Calculated properties

* vanadium dibromide (VBr2) (space group #164): LDA+U (remark: not the ground state) maximum site-projected spin moment 2.587 μB
* NbVN2 (space group #40): PBE average volume per atom 9.8 Å³ per atom
* gallium monophosphide (GaP) (space group #186), same cell size and shape as InP: PET-OMAD-S (machine-learned potential) second-order elastic constant C44 31.49 GPa, Poisson's ratio (Hill) 0.011, longitudinal wave speed c_L in a polycrystal 4.540 km/s, transverse sound velocity v_t of the polycrystalline aggregate 3.192 km/s, Debye temperature from elastic wave velocities 350.8 K; vs observed: unstrained GaP (F-43m): Poisson's ratio 0.31 (single crystal), longitudinal speed of sound 6.33 km/s, transverse speed of sound 3.75 km/s; unstrained GaP (zincblende, F-43m): Debye temperature 445 K
* double perovskite Cs2AgAsCl6 (space group Fm-3m): LDA calculated band gap 1.13 eV
* Pd4Au3Ag (space group #12): EAM (force field) Voigt–Reuss–Hill shear modulus 37.42 GPa, aggregate Young's modulus Y (VRH) 104.5 GPa, Poisson's ratio (Hill) 0.397, longitudinal wave speed c_L in a polycrystal 3.843 km/s, transverse sound velocity v_t of the polycrystalline aggregate 1.591 km/s, Debye temperature from elastic wave velocities 213.7 K
* Ta4SeTe, sheet, +0.75% uniaxial strain in its plane, at right angles to a shortest lattice vector: PET-OMAD-S (machine-learned potential) elastic strain energy 0.566 meV/atom, 2D uniaxial stress σ (positive in tension) 1.250 N/m
* MnCu3 (space group #221): PBE (remark: not the ground state) net magnetization 1.00 Bohr magnetons per atom
* GeSiO4 (space group I-4), +2.4% biaxial strain in the (110) plane: r²SCAN conduction-band effective mass 0.54 m0
* Mo3C2P (space group #155): revPBE density of electronic states g(E) within roughly 0.2 eV on either side of the Fermi level 0.290 states/eV per atom
* YSc2N3 (space group #123): r²SCAN cell length a 3.299 angstrom, lattice constant c 13.92 angstrom, ρ_calc 4.840 g cm⁻³, mean NN distance 2.267 angstrom
* cadmium dichloride (CdCl2) (space group #186): HSE06 calculated lowest direct bandgap 4.957 eV; vs observed: CdCl2 (R-3m): band gap 6.4 eV (single crystal, near-normal-incidence reflectance)
* InGa2BN4 (space group #8), under 10 GPa: PBEsol maximum distance from B to its first-shell neighbors 1.759 angstrom, ΔV/V -4.827 %
* tin(IV) oxide (SnO2) (space group #180): PBEsol calculated lowest direct bandgap 1.823 eV; vs observed: SnO2 (rutile, P42/mnm): band gap 3.6 eV (single crystal)
* vanadium(IV) selenide (VSe2) (space group #160), same cell size and shape as NbSe2: PBE+D3(BJ) density of electronic states g(E) within roughly 0.2 eV on either side of the Fermi level 0.368 states/eV per atom, Fermi-surface average of v_F 1.811 10⁵ m/s, spin polarization ratio near the Fermi energy -56.15 %, maximum site-projected spin moment 0.934 μB
* Cd4SSeTe2 (space group R3m): PBEsol ΔE_f -0.45 eV/atom
* Zr2PtNi (space group #123): WC average volume per atom 17.1 Å³ per atom